DFT results

## triclinic InGa2AlSb4 (indium gallium aluminum antimonide) in P1
PBE results
V/N: 31.7 Å³ per atom

## tetragonal tungsten(VI) oxide in P4/ncc
r2SCAN results
V/N: 13.5 Å³ per atom
observed: volume 13.74 Å³/atom (diffraction)